First-principles data

Task: estimate the r2SCAN+rVV10 result for Ga2V3O8 [R-3m].
Answer: V/N 10.5 Å³ per atom

Q: What does r2SCAN+rVV10 give for ordered Cd0.125Zn0.875Se [F-43m]?
A: The V/N is 23.2 Å³ per atom.

When NaLa2IrO6 (P21/c) is measured, the volume is 13.35 Å³/atom (diffraction).
Q: What does r2SCAN give for double perovskite NaLa2IrO6?
A: The V/N is 13.4 Å³ per atom.

Q: What does HSE06 give for Ba2Nb2O7 [Cmcm]?
A: The V/N is 14.7 Å³ per atom.

Q: What does r2SCAN+rVV10 give for MoSb3C8N8H20F24 [P1]?
A: The V/N is 10.5 Å³ per atom.

In the lab, Mg2GeO4 (Fd-3m) shows a volume of 10.01 Å³/atom (diffraction).
Task: estimate the r2SCAN+U+rVV10 result for Mg2GeO4 [Fd-3m].
Answer: V/N 9.9 Å³ per atom

Experimentally, K2ZrO3 (Pnma) has a volume of 18.20 Å³/atom (diffraction).
Q: What does r2SCAN give for K2ZrO3 [Pnma]?
A: The V/N is 17.8 Å³ per atom.

Q: What does r2SCAN+rVV10 give for pyrite-type cobalt phosphosulfide?
A: The V/N is 13.0 Å³ per atom.

Experiment gives ZrMo2O8 (C2/c) a volume of 13.00 Å³/atom (diffraction).
Q: What does optB86b-vdW give for zirconium molybdate (ZrMo2O8) [C2/m]?
A: The V/N is 14.8 Å³ per atom.

Task: estimate the r2SCAN result for Sc4ZrN4 [I4/m].
Answer: V/N 12.9 Å³ per atom

Q: What does r2SCAN give for Mn5Ga [C2/m]?
A: The V/N is 14.6 Å³ per atom.

Task: estimate the r2SCAN result for Zr26MoO54 [Fm-3m].
Answer: V/N 10.9 Å³ per atom